Calculated properties

## NiP3 [Im-3], temperature: 1200
PET-MAD, by classical dynamics results
mean linear thermal expansion coefficient from 300 to 1200 K by molecular dynamics with a universal interatomic potential: 11.1 ppm/°C

## monoclinic YTe₂ [C2/m]
HSE06 results
computed band gap E_g: 0.81 eV

## rhombohedral VTiO₃ [R-3]
r²SCAN results
average volume per atom: 10.3 Å³ per atom

## hexagonal GaO [P6₃/mmc], (0001) facet
band alignment in G0W0 (on r2SCAN's bands) results
G0W0 ionization potential: 7.94 eV
G0W0 electron affinity of the most stable surface: 5.53 eV

## beta-V₂O₅
r2SCAN+rVV10 results
ΔE_f: -2.49 eV per atom
lab value: V2O5 (Pmmn): formation enthalpy = -1552 kJ/mol, or -2.298 eV/atom (298 K)

## RbNaGe2O5 [P21/c]
HSE06 results
ΔE_f: -1.79 eV per atom

## Sc2Ti6C7 [C2/m], interstitial H
r²SCAN results
H binding energy (one added atom): 1.36 eV
ΔV on adding one H atom: -1.1 Å3
difference in total cell magnetic moment (with minus without one interstitial H atom): -0.90 μB

## B2AsP [Pmc21]
r2SCAN+rVV10 results
ΔE_f: -0.28 eV per atom

## tetragonal AlFe₃Ni₄Cu₈S₁₆ [P-4]
r²SCAN results
density ρ: 4.29 g/cm³
energy relative to competing phases: 17 meV/atom
cohesive energy (E_coh): 4.09 eV per atom
density of states at the Fermi level: 0.23 per eV per atom

## monoclinic Cu₂₉Se₁₆ [Pm]
r²SCAN results
magnetization M: 0.00 μ_B/atom

## orthorhombic ScYO₃ [Ibca]
HSE06 results
average volume per atom: 13.3 Å³ per atom

## orthorhombic Nb₂BaO₄ [Pbcn]
r²SCAN results
density ρ: 6.40 g/cm³
energy relative to competing phases: 57 meV/atom
cohesive energy (E_coh): 6.58 eV per atom

## tetragonal Ta₄ZrH₂S [P4/nmm]
r²SCAN results
modulus of elasticity in shear: 43 GPa
Young's modulus E: 109 GPa

## cubic Ga₃InSb₄ [P-43m]
r2SCAN+rVV10 results
density ρ: 5.61 g/cm³
energy relative to competing phases: 12 meV/atom
cohesive energy (E_coh): 3.04 eV per atom

## monoclinic Pd₁₅MnS₁₆ [C2/m], (2 2 -1) facet
r²SCAN results
workfunction: 5.11 eV

## cubic BiBa₃As₃ [P2₁3]
r2SCAN+rVV10 results
mean specific surface energy of the Wulff polyhedron: 0.63 J/m2
equilibrium crystal shape (ECS) flatness: 1
elongation ratio of the Wulff shape: 1
formation energy of a 5-nanometer particle: -0.967 eV per atom

## MnAl2O4 spinel [Fd-3m]
r2SCAN+U results
K_0: 199 GPa
lab value: bulk modulus = 200 GPa (single crystal, Brillouin scattering)

## tetragonal Ti₂NH [I4₁/amd]
r²SCAN results
density ρ: 4.89 g/cm³
cohesive energy (E_coh): 5.34 eV per atom
density of states at the Fermi level: 0.48 per eV per atom

## monoclinic Mn₃P₂O₈ [P2₁/c]
r2SCAN+U results
K_0: 88 GPa

## tetragonal Hg₂TeS [I-42d]
r2SCAN+rVV10 results
ΔE_f: -0.17 eV per atom

## tetragonal NbK₂O₃Cl [I4mm]
r²SCAN results
average volume per atom: 19.2 Å³ per atom

## tetragonal CdRb₂O₂ [I4/mmm], (0 0 1) facet
r²SCAN results
surface energy σ: 0.24 J/m2

## rhombohedral Mg₅SeS₄ [R-3m]
the study of doping limits (r2SCAN+rVV10, against HSE06's band edges) results
p-type dopability limit above the valence band edge: -0.34 eV
n-type doping limit below the conduction band minimum: 0.66 eV

## monoclinic Ga₂BeCuSi₃BN₈ [Pc]
HSE06 results
ΔE_f: -0.82 eV per atom